First-principles data

Calculations on CsLiMnTe2 [I-4m2, no. 119] (ε_biax = -1.6% in the (001) plane) with PBEsol+U (remark: not the ground state) yield a net moment of 1.0 μB per atom.
Calculations on Cd4Bi [P-3m1, no. 164] with PET-OMat-S (machine-learned potential) yield an energy of formation of 0.1 eV per atom.
Calculations on CoPdNi2 [P4/mmm] with DFT-PBEsol yield a lowest optical phonon at the zone centre (negative if imaginary) of 155.9 cm⁻¹.
Calculations on In3Ga3P5Bi [Cm] with DFT-PBEsol yield an elastic Debye temperature of 289.3 K.
Calculations on Zn2GeTe4 [I-4, no. 82] with SevenNet-l3i5 (machine-learned potential) yield a shear modulus (Hill average) of 17.31 GPa, a Young's modulus (Hill average) of 44.28 GPa, an elastic constant C11 of 49.05 GPa, an elastic constant C12 of 28.10 GPa, an elastic constant C13 of 25.52 GPa and an elastic constant C33 of 45.11 GPa.
With optB88-vdW, we obtain for NbSiAs [P4/nmm, no. 129] a volume of 17 Å³ per atom. Experiment gives NbSiAs (P4/nmm) a volume of 16.04 Å³/atom (diffraction).
With GFN1-xTB (tight binding), we obtain for SnCGeSi5 [Pmm2, no. 25] (+4.5% shear deformation between [001] and [010]) a lowest optical phonon at the zone centre (negative if imaginary) of 52.72 cm⁻¹.
With DFT-r2SCAN, we obtain for Al2In2N2PAs [Pmm2] (+2% biaxial strain in the (100) plane, other dimensions held) a mean distance to the nearest neighbour of 2.174 Å, a shortest distance from Al to its first shell of neighbours of 2.015 Å and a longest distance from Al to its first shell of neighbours of 2.019 Å.
With DFT-PBEsol, we obtain for Rb2HgGeSe4 [I-42m] an energy of formation of -0.7 eV per atom.
Calculations on YZr2Ni2 [I4/mmm, no. 139] with DFT-HSE06 yield an elastic constant C33 of 126.5 GPa, an elastic constant C44 of 38.18 GPa, a Poisson's ratio (Hill average) of 0.318, a longitudinal speed of sound in a polycrystal of 4.969 km/s, a transverse speed of sound in a polycrystal of 2.565 km/s and an elastic Debye temperature of 315.2 K.
With DFT-HSE06, we obtain for Y6Mg2AlIn3 [I4mm, no. 107] (cell parameters taken from Y6Zn2AlIn3) a density of states within about 0.4 eV of the Fermi level of 0.449 states/eV per atom.
With DFT-HSE06, we obtain for ZrIr2Zn [P4/mmm, no. 123] a volume of 15 Å³ per atom.
With DFT-PBEsol, we obtain for MnInCd [Pmmm, no. 47] a bulk modulus of 61 GPa.
With HISS+SOC, we obtain for Au2CaGeSe2Te2 [C2, no. 5] (cell parameters taken from Au2CaSiSe2Te2) a calculated band gap of 0.4 eV.
With r²SCAN+rVV10, we obtain for Ca2Ge4As3P [Pm] a shear modulus (Hill average) of 45.56 GPa, a Young's modulus (Hill average) of 108.0 GPa, a highest zone-centre vibration of the computed cell of 280.8 cm⁻¹, an energy of mixing from CaGe2P2 and CaGe2As2 in the R-3m structure of 2.861 meV/atom and a Poisson's ratio (Hill average) of 0.185.
Calculations on Rb2ScInI2Br4 [P-1, no. 2] with PET-OMAD-S (machine-learned potential) yield a bulk modulus of 13 GPa.
With DFT-r2SCAN, we obtain for Al7Sn3 [C2/m] a volume of 20 Å³ per atom.
With PET-OMat-S+D3(BJ) (machine-learned potential), we obtain for LiNbO2 [P63/mmc] (+1% biaxial strain in the (10-10) plane) a lowest optical phonon at the zone centre (negative if imaginary) of 63.13 cm⁻¹.
With r²SCAN+SOC, we obtain for TaTi2N3 [R32, no. 155] a volume of 10 Å³ per atom.
Calculations on TiNbVBi [I4/mmm, no. 139] (ε_biax = -1% in the (100) plane) with MGGAC yield a density of states within about 0.2 eV of the Fermi level of 0.706 states/eV per atom.
With DFT-HSE06, we obtain for Li3MgZn6Al2 [R3m, no. 160] a volume of 17 Å³ per atom.
Calculations on Mg2Ga3AlO8 [R3m] with DFT (LDA) (remark: doubtful: it includes the strain energy of another functional's geometry) yield an energy of formation of -2.5 eV per atom.
With TM, we obtain for InAl2BAs4 [P3m1, no. 156] an energy of formation of 0.0 eV per atom.
With DFT (LDA), we obtain for rock-salt ZnO [Fm-3m] a volume of 9 Å³ per atom. Measurements on ZnO (P63mc) find a volume of 11.90 Å³/atom (293 K, diffraction).